Computed values

We ran SevenNet-l3i5 (machine-learned potential) on monoclinic Ge9Sn2C [Cm] and found that its average volume per atom is 23.3 A^3/atom.
We ran PET-MAD-S 1.6 (machine-learned potential) on trigonal Te [P3_121] and found that its average volume per atom is 36.5 A^3/atom. Experimentally, it has a volume of 34.00 Å³/atom (diffraction).
We ran PET-OMAD-S (machine-learned potential) on L10 PdPt [P4/mmm] and found that its average volume per atom is 14.7 A^3/atom.
We ran PBEsol+D3 on triclinic SnGe2SiO8 [P-1] and found that its average volume per atom is 9.8 A^3/atom.